Simulation summary

We ran HSE06 hybrid DFT on In2AlN3 [R3] and found that its calculated largest gap near EF is 1.716 eV and its calculated E_LUMO − E_HOMO is 1.716 eV.
When a Pb-on-Sn substitution (site 2 of 2) in Ba₄Sn₃O₁₀ [I4/mmm, tetragonal] (substituted fraction x = 1/6) is calculated with HSE06 hybrid DFT, the calculated largest gap near EF is 2.697 eV and the calculated E_LUMO − E_HOMO is 2.697 eV.
We ran BEEF-vdW on InO [I4/mmm, tetragonal] and found that its calculated largest gap near EF is 0.333 eV and its calculated E_LUMO − E_HOMO is 0.333 eV.
We ran B3PW91 on BaNiO3 [P63mc] and found that its calculated largest gap near EF is 3.315 eV and its calculated E_LUMO − E_HOMO is 3.315 eV.
When an Al-on-Ga substitution (site 2 of 2) in GaSH [P1, triclinic] (substituted fraction x = 1/8) is calculated with SOGGA11-X, the calculated largest gap near EF is 4.898 eV and the calculated E_LUMO − E_HOMO is 4.898 eV.
We ran HSE06 hybrid DFT on a neutral As vacancy in In5GaP4As2 [P-4m2] (24-atom cell) and found that its calculated largest gap near EF is 0.689 eV and its calculated E_LUMO − E_HOMO is 0.000 eV.
In the lab, undoped Sr2SnO4 (Cmce) shows an optical gap of 4.6 eV (roughly, at an unstated temperature, by optical absorption). We ran DFT (PBEsol) on Lu substituting for Sr in Sr2SnO4 [Cmce] (1 in 8) and found that its calculated largest gap near EF is 2.400 eV and its calculated E_LUMO − E_HOMO is 0.000 eV.
When a neutral Te-on-Hg antisite in Cd2HgZnTe4 [P-42m] (32-atom cell) is calculated with HSE06 hybrid DFT (remark: doubtful), the calculated largest gap near EF is 1.269 eV and the calculated E_LUMO − E_HOMO is 1.269 eV.